DFT results

CoPt2Si6 (space group P-3m1) by PBE → E_f -0.45 eV atom⁻¹
Ba3HfTi2O9 (space group P4mm) by RPBE (remark: doubtful: it includes the strain energy of another functional's geometry) → E_f -3.21 eV atom⁻¹
Li2AgAl (space group Fm-3m) by PBE → E_f -0.16 eV atom⁻¹
Nb3WSe8 (space group Imm2) by PBE+D3(BJ) → E_f -0.77 eV atom⁻¹
InBN2 (space group P3m1) by rev-vdW-DF2 → E_f 0.45 eV atom⁻¹
CSi2 (space group Cm) by PBE (remark: doubtful: it includes the strain energy of another functional's geometry) → E_f 0.25 eV atom⁻¹
Nd4Fe10ZnGe3 (space group R-3m) by PBE → E_f -0.07 eV atom⁻¹
GaBP2 (space group P3m1) by SCAN → E_f -0.17 eV atom⁻¹
NaFeMnO4 (space group Imma) by PBE+U → E_f -1.83 eV atom⁻¹
HfTa3CN3 (space group Amm2) by rVV10 (remark: doubtful: it includes the strain energy of another functional's geometry) → E_f -0.99 eV atom⁻¹
HgZnSSe (space group R3m) by PBE → E_f -0.41 eV atom⁻¹
InAlMgO4 (space group R3m) by PBEsol (remark: doubtful: it includes the strain energy of another functional's geometry) → E_f -2.50 eV atom⁻¹
HfRhSn (space group P-62m) by PBEsol → E_f -0.59 eV atom⁻¹
CrB-type calcium monosilicide (space group Cmcm) by r2SCAN → E_f -0.60 eV atom⁻¹ [observed: formation enthalpy -0.5141 eV/atom (powder, 298 K, Knudsen effusion mass spectrometry and microbalance)]
CuZn2O3 (space group P63mc) by PBEsol (remark: doubtful: it includes the strain energy of another functional's geometry) → E_f -1.08 eV atom⁻¹
Nb3VS8 (space group Pmm2) by PBE+D3(BJ) → E_f -1.12 eV atom⁻¹
Sr2ZrPbO6 (space group Pmm2) by vdW-DF-C09 (remark: doubtful: it includes the strain energy of another functional's geometry) → E_f -2.72 eV atom⁻¹
TiTa5C6 (space group P-3m1) by PBEsol → E_f -0.73 eV atom⁻¹
NaGe3P3 (space group Pmc21) by SevenNet-l3i5 (machine-learned potential) → E_f -0.19 eV atom⁻¹
tetrachlorostannane (space group P2/c) by SevenNet-l3i5+D3(BJ) (machine-learned potential) → E_f -1.05 eV atom⁻¹
Rb2Au2Ti2PN3 (space group Fmm2) by PBEsol → E_f -0.42 eV atom⁻¹
Mg3Zn4O7 (space group R3m), R3m order with 14% unlike pairs by LAK (remark: doubtful: it includes the strain energy of another functional's geometry) → E_f -2.27 eV atom⁻¹
Sr4MoWCr2O12 (space group I4/mmm) by LDA (remark: not the ground state) → E_f -2.88 eV atom⁻¹
Rb3GaP2 (space group C2/c) by PET-OMat-S (machine-learned potential) → E_f -0.37 eV atom⁻¹
AgIn5Se8 (space group F-43m) by PBEsol → E_f -0.46 eV atom⁻¹
ordered MgSe0.4Te0.6 (space group Cm) by r2SCAN → E_f -1.21 eV atom⁻¹
calcite calcium carbonate by MACE-MPA-0 (machine-learned potential) → E_f -2.46 eV atom⁻¹ [observed: formation enthalpy -1206.9 kJ/mol (limestone (calcite), 298.15 K)]
K6ZnS4 (space group P63mc) by r2SCAN → E_f -1.28 eV atom⁻¹
LiAgFe2O4 (space group Imma) by PBE+U → E_f -1.43 eV atom⁻¹
CsHgBr3 (space group P63mc) by PBEsol → E_f -1.14 eV atom⁻¹
RhCoAl2 (space group P4/mmm) by RPBE → E_f -0.80 eV atom⁻¹
TaWNb (space group Amm2) by r2SCAN → E_f -0.04 eV atom⁻¹